First-principles data

Formula & Symmetry & Case & Theory & Remark & Result & experiment \\
\hline
monoclinic Na$_{3}$TaSe$_{3}$S & Cm & - & DFT-HSE06 & - & ΔE$_{f}$ -1.12 eV atom⁻¹ & - \\
tetragonal ScRuIn & I4mm & - & PET-OMat-S (machine-learned potential) & - & V/N 18.5 A^3/atom & - \\
HfTiZnIn & P4mm & - & PET-OMat-S (machine-learned potential) & - & ΔE$_{f}$ -0.16 eV atom⁻¹ & - \\
tetragonal SrLa$_{2}$S$_{2}$F$_{4}$ & I4/mmm & - & AM05 & - & electron effective mass m* 0.54 m0 & - \\
hexagonal Ca$_{3}$As$_{2}$P & P$\bar{6}$2m & under uniaxial strain of -1.5% in the [0001] direction & DFT-r2SCAN & without LO-TO splitting & highest optical phonon frequency at Γ 411 cm^-1 & - \\
tetragonal AgAlGeS$_{4}$ & I$\bar{4}$ & - & DFT (LDA) & - & electron effective mass m* 0.62 m0 & - \\
HfO2 & Pca21 & +2.4% shear strain between [100] and [010] & DFT-HSE06 & - & calculated lowest direct bandgap 6.245 eV & unstrained HfO2 (phase not stated): smallest direct gap = 5.9 eV \\
rhombohedral Hf$_{2}$TiSe$_{6}$ & R$\bar{3}$ & biaxially strained by -1.5% in the (0001) plane & optB88-vdW & - & calculated energy gap 0.00 eV & - \\
TlSbF6 & R-3m & - & DFT (LDA) & - & V/N 14.9 A^3/atom & - \\
trigonal CdZn$_{7}$S$_{6}$Se$_{2}$ & P3m1 & - & Stillinger-Weber (force field) & - & Hill-averaged shear modulus G$_{H}$ 32.38 GPa; Hill-averaged Young's modulus 85.75 GPa; elastic stiffness coefficient c$_{11}$ 123.3 GPa; elastic stiffness coefficient c$_{12}$ 58.27 GPa; elastic stiffness coefficient c$_{13}$ 57.97 GPa; elastic stiffness coefficient c$_{33}$ 138.2 GPa & - \\
orthorhombic PbSnS$_{2}$ & Pmc2$_{1}$ & - & vdW-DF2 & - & ΔE$_{f}$ -0.68 eV atom⁻¹ & - \\
4H-metallic silver & - & under uniaxial strain of +2.4% in the [11$\bar{2}$0] direction & GFN1-xTB (tight binding) & - & V/N 19.0 A^3/atom & unstrained Ag (P63/mmc): volume = 18.04 Å³/atom (diffraction) \\
cubic Cu$_{3}$PSe$_{4}$ (copper selenophosphate) & P$\bar{4}$3m & - & HSE03 & - & bulk modulus B 64 GPa & - \\
ZnAu₂GeS₃Te & Cm & - & SevenNet-0 (machine-learned potential) & doubtful: it relaxed to a cell whose proportions differ from the given one's by over 8% & bulk modulus B 20 GPa & - \\
Ba2SrMn2O8 & R-3m & +0.75% biaxial strain in the (0001) plane & HSE12 & - & magnetic moment 0.31 μ_B/atom & - \\
monoclinic Ba$_{2}$V$_{2}$O$_{7}$ (barium divanadate) & C2/m & - & vdW-DF2 & - & harmonic mean of the directional hole effective masses 3.022 m0; ω$_{max}$(Γ) of the simulation cell 847.9 cm^-1 & - \\
Mg2Zn2Se3Te & Cm & - & B1WC & - & calculated energy gap 1.30 eV & - \\
rhombohedral Ga$_{3}$Al$_{2}$P$_{2}$Sb$_{3}$ & R3m & - & DFT-HSE06 & - & calculated energy gap 0.77 eV & - \\
orthorhombic H$_{5}$NCl$_{2}$ & Imm2 & - & PET-OMat-S+D3(BJ) (machine-learned potential) & without LO-TO splitting & highest optical phonon frequency at Γ 3174 cm^-1 & - \\
orthorhombic V$_{5}$Co & Cmmm & - & DFT-PBEsol & - & lowest zone-center optical phonon frequency (negative if imaginary) 144.9 cm^-1 & - \\
tetragonal CsAgMgTe$_{2}$ & I$\bar{4}$m2 & under uniaxial strain of -1.5% in the [100] direction & DFT-r2SCAN & - & V/N 33.7 A^3/atom & - \\
monoclinic Sr$_{9}$Te$_{2}$Se & C2/m & fixed Ba$_{9}$Te$_{2}$Se cell & DFT-PBEsol & - & lowest zone-center optical phonon frequency (negative if imaginary) 25.26 cm^-1 & - \\
tetragonal ZnCu$_{4}$S$_{4}$Te & I$\bar{4}$ & - & DFT-r2SCAN & - & lowest zone-center optical phonon frequency (negative if imaginary) 70.02 cm^-1 & - \\
Sc3NiZn2 & P4/mmm & - & PBEsol+DMFT & - & long-time d-shell moment in the paramagnet (maximum over sites) 0.045 μB; max. d-shell μ$_{inst}$ 1.020 μB; mass enhancement m*/m 1.045 & - \\
Ru2GeSb & Pmc21 & - & DFT-r2SCAN & - & V/N 16.6 A^3/atom & - \\
IrPt2 & I4/mmm & - & DFT-HSE06 & - & DOS within ~0.2 eV of E$_{F}$ 1.296 states/eV per atom; avg. Fermi velocity v$_{F}$ 4.497 10⁵ m/s & - \\
trigonal InGaAlP$_{3}$ & P3m1 & biaxially strained by +1.5% in the (0001) plane & DFT-HSE06 & - & calculated energy gap 1.85 eV & - \\
Sr2Ag2Se3 & C2/m & - & DFT (LDA) & doubtful: it includes the strain energy of another functional's geometry & ΔE$_{f}$ -1.17 eV atom⁻¹ & - \\
6H-carborundum & - & biaxially strained by +1.6% in the (0001) plane & DFT-PBEsol & without LO-TO splitting & highest optical phonon frequency at Γ 915 cm^-1 & unstrained SiC (3-layer polytype, F-43m): highest zone-centre phonon = 795 cm⁻¹ (Raman) \\
tetragonal MgBe$_{2}$ZnS$_{4}$ & P$\bar{4}$2m & - & mBEEF & - & ΔE$_{f}$ -1.16 eV atom⁻¹ & - \\
monoclinic BaCaAg$_{4}$S$_{4}$ & C2/m & - & optB88-vdW & - & ΔE$_{f}$ -1.01 eV atom⁻¹ & - \\
rhombohedral CsBrI$_{2}$ & R$\bar{3}$m & - & GW (G0W0@r2SCAN) & - & calculated energy gap 3.58 eV & - \\